Compound  Space group  lab value  Theory  Remark  Highest-frequency Γ mode without LO–TO splitting [1/cm]
HgZn3Se4  P3m1  -  Stillinger-Weber (force field)  without LO-TO splitting  329
InRuZrSc  No. 99  -  PET-MAD-S 1.6 (machine-learned potential)  without LO-TO splitting  248
ZnSbI  No. 63  -  rVV10  without LO-TO splitting  210
ZnAg4Pd5  No. 123  -  PBEsol  without LO-TO splitting  230
IrMnTi4  No. 123  -  r²SCAN  doubtful; without LO-TO splitting  307
BiPd5Mg4  No. 123  -  PBEsol  without LO-TO splitting  323
Ti4Mo  P21/m  -  PBEsol  without LO-TO splitting  260
Sn2NiBa  No. 166  -  PET-OMat-S (machine-learned potential)  without LO-TO splitting  173
Ni4Co4Fe  No. 139  -  PBEsol  without LO-TO splitting  285
Al4Cu2Co  No. 8  -  PBEsol  without LO-TO splitting  370
AlCuCoTa  No. 99  -  MACE-MPA-0 (machine-learned potential)  without LO-TO splitting  313
InAg2Au3  No. 59  -  PET-MAD-S 1.6 (machine-learned potential)  without LO-TO splitting  145
Zn5RhY6  No. 65  -  PBEsol  without LO-TO splitting  183
TaNa2CsS4  No. 121  -  PBEsol  without LO-TO splitting  429
TiZrHf2N4  No. 12  -  MACE-MPA-0 (machine-learned potential)  without LO-TO splitting  511
Al6Rh5Ru  No. 71  -  PBEsol  without LO-TO splitting  370
Ag2Mg4Sr  No. 136  -  PET-MAD-S 1.6 (machine-learned potential)  without LO-TO splitting  283
Y2Se3 (diyttrium triselenide)  No. 15  -  PBEsol  without LO-TO splitting  228
Y4CSn2  I4/mmm  -  PBEsol  without LO-TO splitting  484
SnPt5  No. 65  -  PET-OMAD-S (machine-learned potential)  without LO-TO splitting  180
SnBa5S6  No. 12  -  PET-OMat-S (machine-learned potential)  without LO-TO splitting  224
CsICl6  No. 166  -  PET-OMat-S (machine-learned potential)  without LO-TO splitting  275
Ag3Au4Pd  No. 139  -  PET-OMat-S (machine-learned potential)  without LO-TO splitting  157
Ga4Se3S  No. 12  Ga4Se3S (alloy, P-6m2): highest zone-centre phonon = 324.9 cm⁻¹ (300 K, Raman scattering)  rVV10  without LO-TO splitting  304
LaIr2GaGe  P4/nmm  -  PBEsol  without LO-TO splitting  270
B4CO4  No. 82  -  MACE-MPA-0 (machine-learned potential)  without LO-TO splitting  1113
Sn2CaBr6  No. 12  -  rVV10  without LO-TO splitting  209
Ag3InGa3  P63/mmc  -  PET-OMat-S (machine-learned potential)  without LO-TO splitting  185
TaW2Mo8  C2/m  -  PET-MAD-S 1.6 (machine-learned potential)  without LO-TO splitting  228
FeTaGe  No. 189  -  SevenNet-0 (machine-learned potential)  without LO-TO splitting  264
Cu4Pt5W  No. 123  -  EAM (force field)  without LO-TO splitting  234
Sr4Ag  I4/m  -  PET-OMat-S (machine-learned potential)  without LO-TO splitting  103